DFT results

BaBeAlI7 (P1) by r2SCAN+rVV10 -> volume 41.8 Å³ per atom
RbSe4Y (P4/nbm) by r2SCAN+rVV10 -> volume 27.7 Å³ per atom
TlAsF4 (P21/m) by HSE06 -> volume 22.2 Å³ per atom
zirconium tin carbide MAX phase (P6_3/mmc) by r2SCAN -> volume 18.1 Å³ per atom
PtZnSi (P4/nmm) by r2SCAN -> volume 16.4 Å³ per atom
Al2Ge2La (P-3m1) by r2SCAN -> volume 22.5 Å³ per atom [expt.: volume 22.43 Å³/atom (diffraction)]
OsV (Pm-3m) by r2SCAN -> volume 13.6 Å³ per atom
vanadium(V) oxide (V2O5) (Cmcm) by r2SCAN -> volume 14.8 Å³ per atom [expt.: V2O5 (Pmmn): volume 12.65 Å³/atom (diffraction)]
Al3ClK4O12Si3 (P-43n) by r2SCAN -> volume 17.4 Å³ per atom
Li2AuN3 (R-3m) by r2SCAN -> volume 11.0 Å³ per atom
AsMg (Fm-3m) by r2SCAN -> volume 20.6 Å³ per atom
Mg2Sc (Fd-3m) by r2SCAN -> volume 23.4 Å³ per atom